Simulation summary

rVV10 run on monoclinic C7H7NO2S4 (P2_1/c), at 1 GPa finished: volume = 11.3 Å³ per atom; vs measured: C7H7NO2S4 (P21/c) at ambient pressure: volume 11.97 Å³/atom (100 K, diffraction)